r2SCAN+rVV10 predicts that Sn4Pd4CoZr4 (space group No. 215) has a calculated density of 8.49 g/cc, a formation energy ΔEcp relative to the most competing phases of 61 meV/atom, a cohesive energy (E_coh) of 5.40 eV atom⁻¹ and a DOS at EF of 0.20 per eV per atom.
LDA gives Cu3PtPdNi3 (space group No. 99) a calculated density of 12.01 g/cc, a formation energy ΔEcp relative to the most competing phases of 35 meV/atom and a DOS at EF of 1.18 per eV per atom.
r2SCAN predicts that Ru2CaO5 (space group No. 36) has an enthalpy of formation of -1.57 eV atom⁻¹.
r2SCAN+rVV10 predicts that Au2CaSrAs2 (space group No. 187) has a magnetic moment of 0.00 μ_B/atom.
r2SCAN+rVV10 gives AlDy2FrO5 (space group No. 14) an enthalpy of formation of -3.36 eV atom⁻¹.
r2SCAN predicts that PdOsLu (space group No. 1) has an average volume per atom of 17.8 Å^3/atom.
r2SCAN+rVV10 gives Ru3As2 (space group No. 10) an average volume per atom of 15.2 Å^3/atom.
r2SCAN gives the (101) surface of ZrWN2 (space group C2/m) a work function φ of 3.09 eV.
r2SCAN+U gives ThScMnO5 (space group No. 7) (remark: the magnetic order is undecided) a maximum local moment m_max of 3.38 μ_B.
DD-r2SCANH with spin-orbit coupling predicts that AlGaO3 (space group No. 161) has a calculated bandgap of 7.46 eV. In experiments on AlGaO3 (alloy, R-3c), the band gap is 6.45 eV (film, XPS energy-loss onset).
PET-MAD, harmonic, on a structure that the potential relaxed and DFT didn't gives ZnCu2O2 (space group No. 92) a lowest Γ-point optical phonon frequency from a machine-learned potential (negative if imaginary) of 72 cm^-1, an ω_max(Γ) (MLIP, no LO-TO splitting) of 597 cm^-1, a lowest phonon frequency at cell-doubling wavevectors from a machine-learning potential (negative if imaginary) of 48 cm^-1, a wavenumber of the largest imaginary mode from a machine-learned force field (written as negative, 0 if absent) of 0 cm^-1, a maximum phonon frequency (machine-learning potential) of 603 cm^-1 and a ⟨ωph⟩ (ML potential) of 281 cm^-1.
r2SCAN+rVV10 predicts that MgSnO (space group Pmmm) has a calculated density of 5.82 g/cc, a formation energy ΔEcp relative to the most competing phases of 57 meV/atom, a cohesive energy (E_coh) of 4.67 eV atom⁻¹ and a DOS at EF of 0.15 per eV per atom.
r2SCAN gives ScGe3N5 (space group No. 62) a calculated density of 4.93 g/cc, a formation energy ΔEcp relative to the most competing phases of 72 meV/atom and a cohesive energy (E_coh) of 4.94 eV atom⁻¹.
r2SCAN+rVV10 predicts that BPF6 (space group No. 1) has a calculated bandgap of 3.51 eV.
r2SCAN predicts that Ga5ScAs (space group No. 123) has an enthalpy of formation of -0.21 eV atom⁻¹.
r2SCAN+rVV10 predicts that CaBaSi (space group No. 129) has an enthalpy of formation of -0.55 eV atom⁻¹.